According to r2SCAN+rVV10, with faces that a learned potential relaxed and DFT didn't, BaIn2P2 in P21/m has a 5 nm particle formation energy from slabs optimized with a machine learning potential rather than DFT of -0.623 eV per atom.
According to r2SCAN, BaGa₂As₂ in P2₁/c has a mass density of 5.45 g/cc, an energy relative to competing phases of -29 meV atom⁻¹ and an E_coh of 3.50 eV per atom. Experimentally, BaGa2As2 (phase not stated) has a density of 5.53 g/cm³ (200 K, calculated from X-ray cell).
At the r2SCAN+rVV10 level, AgCd2InS4 in Cm shows an E_f of -0.65 eV per atom.
According to r2SCAN, Rb₃GdBr₆ in C2 has an average volume per atom of 45.9 Å³ per atom.
According to an optimally tuned hybrid (PBE-based), CaB2C6 in Amm2 has a calculated smallest vertical gap minus fundamental gap at the optimally tuned hybrid level of 0.00 eV, a tuned fraction of short-range exact exchange of 17.7 % and a spread Ω of the Wannier function used in the optimal tuning of 2.64 Å².
At the r2SCAN level, a neutral vacancy on the copper sublattice (VCu) in Cu₂GaBS₄ in I-4 shows a vacancy-induced change in total magnetic moment of 0.00 μ_B.
At the G0W0@HSE06 level, Cu₂MgSiTe₄ in I-42m (start: HSE06) shows a lowest direct HSE06+G0W0 bandgap of 1.79 eV and a difference between the lowest direct and fundamental band gaps (E_dir − E_g) from G₀W₀ on top of HSE06 of 0.04 eV.
According to G0W0 with spin-orbit coupling, lanthanum diselenide in P2₁/c has a calculated band gap of 0.83 eV. Measurements on LaSe2 (P21/c) find a band gap of 1.06 eV (film, optical transmission).
According to r2SCAN, the (301) HfZrIr surface in Fmmm has a workfunction of 3.92 eV.
At the r2SCAN level, rhodium diarsenide in P2₁/c shows a K_0 of 147 GPa.
At the r2SCAN+rVV10 level, the (0001) tetradymite Bi₂Te₂S surface shows a semi-local DFT electron affinity (EA) of 4.63 eV and an ionization potential (semilocal DFT) of 5.24 eV.
At the HSE06 level, Ba₂HfO₄ in I4/mmm shows a calculated smallest valence-to-conduction band separation at the same k-point of 5.05 eV and a calculated E_g (with SOC) of 4.85 eV.
According to r2SCAN+rVV10, CuHg₈Cd₃Te₁₂ in P1 has a K_0 of 44 GPa.
At the r2SCAN level, the (010) Ba₄AlSi₃ surface in Pmm2 (remark: on the BaSi side of (010), N next to Ba, H to Si) shows a DFT-r2SCAN energy of side-by-side NH₃ dissociation products of -1.65 eV.
According to HSE06 with spin-orbit coupling where it matters, averaged at 300 K, over all directions, CdZn₂Se₃ in Cc has an average hole effective mass (HSE06) of 0.68 m0.
According to r2SCAN, BaMg₅Ga₃ in Cmcm has an average volume per atom of 24.4 Å³ per atom.